Computed values

formula & space group & system & theory & remark & result & experiment \\
\hline
orthorhombic Ca2InRh4Sb3 & C222, No. 21 & Bi dopant on a Sb site (4-fold site), 1 of 9 replaced & PBEsol & - & substitutional energy 0.78 eV & - \\
cubic Ba3Nb4O12 & Im-3m, No. 229 & K dopant on a Ba site, 1 of 6 replaced & r2SCAN & - & DOS within ~0.4 eV of EF 0.162 states/eV per atom & - \\
tetragonal BiLa2O2 & I4/mmm, No. 139 & Re dopant on a Bi site, 1 of 5 replaced & vdW-DF-cx & doubtful: it includes the strain energy of another functional's geometry & substitutional energy 6.58 eV & - \\
spinel MgO4V2 & Fd-3m, No. 227 & - & PBEsol & not the ground state & DOS within ~0.4 eV of EF 0.647 states/eV per atom; spin polarization near the Fermi level 72.88 %; largest on-site spin moment 1.503 μB & ordered moment = 0.47 μB (for V, the component along c, at a low temperature, by neutron diffraction, on a single crystal) \\
In8PAs7 & Pmm2 & Si substituting for As (site 5 of 5), 1 in 14 & r2SCAN & - & unit cell dimension a 4.269 Å; cell parameter along the b axis 8.600 Å; c lattice constant 12.24 Å; mean dopant-site bond length (CN = 4) 2.582 Å; change in average atomic volume -0.187 % & - \\
tetragonal Al3Ir2Mn & P4/mmm, No. 123 & - & HSEsol & - & DOS within ~0.4 eV of EF 0.234 states/eV per atom; spin polarization near the Fermi level -49.17 %; largest on-site spin moment 3.580 μB & - \\
monoclinic Al3Ga4N8Sc & Cm, No. 8 & neutral Ga vacancy (site 4 of 4), 32-site supercell & r2SCAN & - & total spin magnetic moment of the cell 3 μB; largest on-site spin moment 0.580 μB & - \\
monoclinic Ba5Bi5Ga2 & C2/m, No. 12 & (110) facet, thickness t = 13.4 Å & HSE06 & - & theoretical bandgap energy 0.00 eV & - \\
AuBr3K & - & slab cut parallel to the (100) plane, roughly 11 angstroms thick, using the ordered phase's crystallographic axes & HSE06 & - & E_vac − E_CBM 5.06 eV & - \\
Nb2VIr5 & Amm2 & - & PET-OMat-S (machine-learned potential) & - & bulk modulus B 273 GPa & - \\
tetragonal Pd3Pt12Ru & P4/mmm, No. 123 & Au dopant on a Pt site (site 4 of 5), 1 of 24 replaced & OFR2 & - & DOS within ~0.4 eV of EF 1.485 states/eV per atom & - \\
cubic dimagnesium iron hexahydride & Fm-3m, No. 225 & neutral Fe vacancy, 36-site supercell & PBEsol & doubtful: the moment doesn't fit the electron count, so bands are partly filled on this k-mesh & theoretical largest gap near EF 0.774 eV; theoretical gap between the highest occupied and lowest unoccupied levels 0.000 eV & - \\
HfGa2-type Al2Ti & - & Sb dopant on an Al site (next to 8 Al and 4 Ti), 1 of 16 replaced & PET-OMat-S (machine-learned potential) & - & substitutional energy 1.23 eV & - \\
tetragonal BrCl4Cs2HfI & I4mm, No. 107 & - & r2SCAN & - & Debye temperature from elastic constants 124.7 K & - \\
orthorhombic HfZn4Zr & Immm, No. 71 & - & r2SCAN & - & unit cell dimension a 4.269 Å; cell parameter along the b axis 6.368 Å; c lattice constant 7.397 Å; volumetric mass density 8.774 g/cc; mean NN distance 2.613 Å; minimum atomic pair distance r_min 2.466 Å & - \\
hexagonal IrMg3Y3Zn2 & P-62m, No. 189 & (10-10) facet, thickness t = 6.2 Å & r2SCAN & - & theoretical bandgap energy 0.00 eV & - \\
tetragonal BNbV & I4/mmm, No. 139 & (001) facet, thickness t = 13.0 Å & r²SCAN+D3(BJ) & - & E_surf 3.71 J m⁻² & - \\
trigonal HfSe4Sn & P-3m1, No. 164 & In dopant on a Hf site, 1 of 4 replaced & r²SCAN+rVV10 & doubtful: it includes the strain energy of another functional's geometry & substitutional energy 3.92 eV & - \\
Sc2AsSe & P63/mmc & Bi substituting for Sc, 6.25% Bi & HSE06 & - & DOS within ~0.4 eV of EF 0.361 states/eV per atom & - \\
tetragonal RhTa2Zr2 & I4/mmm, No. 139 & - & r²SCAN+D3(BJ)+SOC & - & ΔEf -0.34 eV atom⁻¹ & - \\
monoclinic Ga5In3Se4Te4 & Pm, No. 6 & neutral Se on the Te site (site 4 of 4), 32-atom supercell, referenced to the pure elements & LDA & doubtful: it includes the strain energy of another functional's geometry & E_f -0.31 eV & - \\
Ir2InO6 & P-31m & neutral In interstitial, 27-atom cell & HSE06 & doubtful & total spin magnetic moment of the cell 2 μB; largest on-site spin moment 0.641 μB & - \\
WMn2Si & Fm-3m & Nb substituting for W, 1 in 8 & r2SCAN & - & substitutional energy -0.37 eV & - \\
hexagonal Al3NiSc3Si2 & P-62m, No. 189 & (10-10) facet, thickness t = 11.3 Å & PBEsol & - & DOS within ~0.2 eV of EF 0.364 states/eV per atom & - \\